Q: What does r2SCAN give for Au1 Pt2 Sr4 (R-3m)?
A: The formation energy is -0.75 eV per atom.

Q: What does r²SCAN+rVV10 give for La1 Sb4 Y3 (Cmmm)?
A: The formation energy is -1.42 eV per atom.

Task: estimate the r2SCAN result for Cu1 K1 Na1 O7 P2 (P2_1/c).
Answer: formation energy -2.19 eV per atom

Task: estimate the r2SCAN result for PdPtGa (Pnma).
Answer: formation energy -0.64 eV per atom

Q: What does r²SCAN+U give for Al2 La3 O9 Ti1 (C2/m)?
A: The formation energy is -3.62 eV per atom.

Task: estimate the r2SCAN result for Fe3Al (Fm-3m).
Answer: formation energy -0.14 eV per atom
Measurements on it find a formation enthalpy of -78 kJ/mol (assessed experimental data).

Task: estimate the r2SCAN result for Np4PuS5 (I4/m).
Answer: formation energy -2.09 eV per atom

Q: What does r2SCAN give for Ce1 La2 N4 Tb1 (P2/m)?
A: The formation energy is -1.66 eV per atom.

Q: What does r2SCAN give for C1 N1 S2 Y4 (P-3m1)?
A: The formation energy is -1.80 eV per atom.

Q: What does r²SCAN+rVV10 give for SrHgBr4 (I41/a)?
A: The formation energy is -1.46 eV per atom.

Task: estimate the r2SCAN result for Ag2 Zr1 (Cmcm).
Answer: formation energy -0.06 eV per atom

Task: estimate the r2SCAN result for Fe4 Ir5 Ru1 (P4/mmm).
Answer: formation energy -0.14 eV per atom

Q: What does r2SCAN give for In1 Nb1 Pd4 (C2/m)?
A: The formation energy is -0.44 eV per atom.

Q: What does r2SCAN give for Ba2CdS2F2 (P-4m2)?
A: The formation energy is -2.71 eV per atom.

Task: estimate the r2SCAN result for Ca4 N8 Pu3 Ru1 (R-3m).
Answer: formation energy -1.19 eV per atom

Q: What does r2SCAN give for MnIrAl2 (I4/mmm)?
A: The formation energy is -0.71 eV per atom.

Task: estimate the r2SCAN result for Sr2Cu2Sn3 (Cmcm).
Answer: formation energy -0.41 eV per atom

Task: estimate the r2SCAN result for Ag1 Au1 Si2 Yb1 (I-4m2).
Answer: formation energy -0.47 eV per atom

Task: estimate the r²SCAN+U result for SrLaMnTiO6 (Pc).
Answer: formation energy -3.21 eV per atom

Task: estimate the r²SCAN+rVV10 result for Ba2Ca2BiSbS (I4mm).
Answer: formation energy -1.60 eV per atom

Q: What does r²SCAN+rVV10 give for C12H6N4O2S (P-1)?
A: The formation energy is -0.03 eV per atom.

Task: estimate the r²SCAN+U+rVV10 result for Cs2 I6 W1 (Fm-3m).
Answer: formation energy -0.94 eV per atom

Task: estimate the r2SCAN result for Cr1 Cu1 Se4 Sn1 (Imma).
Answer: formation energy -0.57 eV per atom

Q: What does r2SCAN give for Ga1 Ru2 Sn1 (Fm-3m)?
A: The formation energy is -0.21 eV per atom.